Crystal & Symmetry & Method & Shear modulus [GPa] & Young's modulus [GPa] & observed \\
\hline
P-AlTi$_{3}$C & - & r2SCAN meta-GGA & 109 & 267 & shear modulus = 83.4 GPa (powder), Young's modulus = 208.9 GPa (powder) \\
CaPd6Bi & P4/mmm & r2SCAN meta-GGA & 44 & 118 & - \\
Co-Be compound CoBe$_{3}$ & Fm-3m & r2SCAN meta-GGA & 93 & 233 & - \\
fluorite-type radium difluoride & - & r2SCAN meta-GGA & 22 & 59 & - \\
molybdenum phosphide (Mo$_{2}$P$_{3}$) & C2/m & r2SCAN meta-GGA & 96 & 228 & - \\
Sc-Zn-Ga compound Sc$_{2}$Zn$_{3}$Ga$_{3}$ & Pmmm & r2SCAN meta-GGA & 62 & 150 & - \\
Mg$_{6}$SiO$_{8}$ & Fm-3m & r2SCAN meta-GGA & 121 & 289 & - \\
HfTa11Si24 & C2 & r2SCAN meta-GGA & 151 & 359 & - \\